Calculated properties

1. ceria (CeO2) (Fm-3m): PBEsol calculated largest gap near EF 1.963 eV, calculated highest occupied to lowest unoccupied eigenvalue gap 1.963 eV [measured: band gap 3.2 eV (bulk)]
2. rutile VO2 (P42/mnm), (001) surface, 5.4 Å film: LDA work function Φ 5.33 eV [measured: VO2 (P21/c): work function 4.81 eV]
3. Ge3C (P6_3mc, No. 186), (10-10) surface, slab thickness = 15.6 Å: r2SCAN+rVV10 calculated energy band gap 0.00 eV
4. PbSnSSe (R3m), (11-20) surface, 4.2 Å film: LDA electron affinity (EA) 3.73 eV
5. GeSi2N4 (P2_1/m, No. 11), (010) surface, slab thickness = 7.4 Å: PBEsol E_surf 2.62 J/m²
6. In6Te3SeS2, nanosheet: MACE-MPA-0 (machine-learned potential) ΔEf -0.43 eV/atom
7. 3R-MoSSe (R3m), sheet, 1 layer: HSEsol calculated energy band gap 2.17 eV [measured: MoSSe (P3m1): band gap 1.96 eV (film, 1 layer, 13 K, scanning tunnelling spectroscopy)]
8. MoSeTe (R3m, No. 160): r2SCAN (remark: doubtful: it includes the strain energy of another functional's geometry) ΔEf -0.47 eV/atom
9. Mo2Se2TeS, substitutional tantalum on the molybdenum site (Ta_{Mo}) (next to 2 Mo, 2 S, 3 Se and 1 Te) in a sheet, 1 out of 12: optB88-vdW (remark: doubtful) work function Φ 5.19 eV
10. HfTi3O8 (C2/m, No. 12): r2SCAN calculated energy band gap 2.50 eV
11. La3Ni2B2N3 (I4/mmm): PBE (remark: doubtful: it includes the strain energy of another functional's geometry) ΔEf -1.01 eV/atom
12. ZrTiSi2 (P2_1/m, No. 11), +1% biaxial strain in the (100) plane, indexed on the ordered cell: LDA D(E) averaged from about 0.4 eV below to about 0.4 eV above EF 0.400 states/eV per atom